Calculated properties

According to DFT-HSE06, Lu substituting for Y in YCu3Al2 (Cmmm) (1 in 6) has a N(E) within ~0.4 eV of E_F of 0.325 states/eV per atom. According to DFT-PBEsol, the (110) surface of TaRh4Al5 (P4/mmm) (4.2 Å film) (remark: doubtful) has a N(E) within ~0.2 eV of E_F of 0.532 states/eV per atom. At the DFT-HSE06 level, Ga3InN4 (R3m, no. 160) shows a theoretical width of the largest electronic gap close to E_F of 1.726 eV and a theoretical highest occupied to lowest unoccupied eigenvalue gap of 1.726 eV. Measurements on Ga3InN4 (alloy, P63mc) find a band gap of 2.55 eV (film, 105 nm, 295 K, optical transmission). According to HISS, a neutral B-on-Mn antisite (BMn) in Mn2MoB4 (Immm, no. 71) (35-atom cell) has a N(E) within ~0.4 eV of E_F of 0.192 states/eV per atom, a DOS spin polarization near E_F of -6.74 %, a total magnetic moment per cell of 25.81 μB and a maximum local spin moment of 3.274 μB. According to GAM, the neutral C interstitial (C_i) in CoFe6 (R-3m, no. 166) (28-atom cell, Co-rich) (remark: doubtful: it includes the strain energy of another functional's geometry) has a formation enthalpy of 2.9 eV. According to HISS, a (010) slab of ZnCdSeTe (Cc, no. 9) (17.2 Å film) has a VBM depth below vacuum of 6.2 eV. At the rVV10 level, Cl substituting for S (ClS) (site 2 of 3) in Mn2TiS6 (P-3m1, no. 164) (1 in 24) shows a ΔE_sub of -0.5 eV. At the HSEsol level, the (100) surface of Cs2AuH5 (I4mm) (15.5 Å film) shows a theoretical E_g^dir of 2.241 eV.